Al3Si4Sb3 in Pm (no spin) was studied in r²SCAN+rVV10, where its calculated least direct gap equals 0.10 eV. hexagonal strontia in P6$_{3}$/mmc, hexagonal was studied in HSE06, where its calculated least direct gap equals 4.53 eV. Measurements on SrO (NaCl type, Fm-3m) find a smallest direct gap of 5.79 eV (single crystal, 2 K, direct gap at X point). triclinic NiSi$_{2}$O$_{5}$ in P1, triclinic was studied in r²SCAN+U, where its calculated least direct gap equals 3.74 eV. Within HSE06, hexagonal bismuth manganite in P6$_{3}$cm, hexagonal is found to have a calculated least direct gap of 1.67 eV. As measured, BiMnO3 (monoclinic distorted perovskite, C2/c) has a band gap of 0.9 eV (powder, soft X-ray emission and absorption).